First-principles data

Rh2O3 (R-3c), on the r2SCAN structure / B3LYP / theoretical smallest valence-to-conduction band separation at the same k-point: 2.99 eV [measured: Rh2O3 (III, Pbca): band gap = 1.2 eV]
orthorhombic cesium lead bromide (Pnma, no. 62) / HSEsol / theoretical energy gap: 2.49 eV
alpha-quartz GeO2 (P3121) / B3LYP / volume per atom: 14.6 Å³ per atom [measured: volume = 13.54 Å³/atom (298 K, diffraction)]
dicalcium cuprate (Immm, no. 71) / vdW-DF2 / theoretical energy gap: 0.31 eV [measured: band gap = 1.7 eV (electron spectroscopy)]
Sc5Ga3 (P63/mcm) / LAK / unit-cell parameter a: 8.167 Å / lattice constant c: 5.967 Å [measured: a = 8.067, c = 6.036 Å (Si3Mn5 type)]
zircon terbium vanadate / vdW-DF2 / volume per atom: 14.3 Å³ per atom [measured: volume = 13.44 Å³/atom (diffraction)]
Li<sub>3</sub>NiCoMnO<sub>6</sub> (C2, no. 5) / r2SCAN0 (remark: in its own antiferromagnetic order) / magnetic moment per atom: 0.00 μB per atom
strontium hafnate (Pnma, no. 62) / revTPSS / formation energy per atom: -3.40 eV/atom [measured: formation enthalpy = -1784 kJ/mol (298 K, Kubaschewski's thermochemical tables)]
α-CsCl (Pm-3m) / r2SCANh / volume per atom: 35.4 Å³ per atom [measured: volume = 34.84 Å³/atom (diffraction)]
palladium ditelluride (P-3m1, no. 164) / B3LYP / unit-cell parameter a: 4.103 Å / lattice constant c: 5.747 Å [measured: a = 4.04 Å (CdI2 type)]
tetragonal FeTe (P4/nmm) / DFT-PBEsol / Fe spin moment: 1.92 Bohr magnetons [measured: ordered moment = 2 μB (for Fe)]
YNiC<sub>2</sub> (Amm2, no. 38) / revPBE+D3 / unit-cell parameter a: 3.528 Å / lattice parameter b: 4.490 Å / lattice constant c: 5.967 Å [measured: a = 3.572, b = 4.507, c = 6.032 Å (single crystal, 320 K, single-crystal X-ray diffraction, on the paper's own axes)]
MnWO4 (P2/c) / DFT (LDA) / highest vibrational frequency at Γ including longitudinal-transverse optical splitting: 769 cm-1
FeGe2 (I4/mcm) / r2SCAN+D3 / unit-cell parameter a: 5.868 Å / lattice constant c: 4.879 Å [measured: a = 5.911, c = 4.951 Å (CuAl2 type)]
corundum-type V2O3 (R-3c) / RPBE / V spin moment: 1.25 Bohr magnetons [measured: ordered moment = 1.2 μB (for V)]
β-gallium(III) selenide (Cc, no. 9) / B3LYP / formation energy per atom: -0.71 eV/atom [measured: Ga2Se3 (phase not stated): formation enthalpy = -406 kJ/mol, or -0.841 eV/atom (298 K, emf cell)]
V<sub>5</sub>Ge<sub>3</sub> (I4/mcm, no. 140) / BEEF-vdW / volume per atom: 13.9 Å³ per atom [measured: V5Ge3 (P63/mcm): volume = 14.23 Å³/atom (diffraction)]
wurtzite ZnO (P63mc) / PBE+D3 / static k value: 10.3 [measured: static permittivity = 9 (300 K, bulk material)]
alpha-bismuth tantalate / PBE0 / theoretical smallest valence-to-conduction band separation at the same k-point: 5.30 eV [measured: BiTaO4 (P-1): band gap = 3.06 eV (powder, UV-vis diffuse reflectance)]
cesium silver bismuth bromide (Fm-3m, no. 225) / HSEsol / volume per atom: 35.1 Å³ per atom
rutile-type iron(II) fluoride / DFT-PBEsol / bulk modulus: 108 GPa [measured: bulk modulus = 101 GPa (rutile, ultrasonic)]
half-Heusler MnPtSn (F-43m) / r2SCANh / unit-cell parameter a: 6.229 Å [measured: a = 6.264 Å (polycrystal)]
α-trimanganese tetraoxide / PET-OMATPES (a learned potential that was trained on r2SCAN), at its own relaxed structure and not DFT's / formation energy per atom: -2.10 eV/atom [measured: formation enthalpy = -1387 kJ/mol (298 K)]
α-magnesium hydride / vdW-DF3-opt2 / volume per atom: 10.1 Å³ per atom [measured: volume = 10.27 Å³/atom (diffraction)]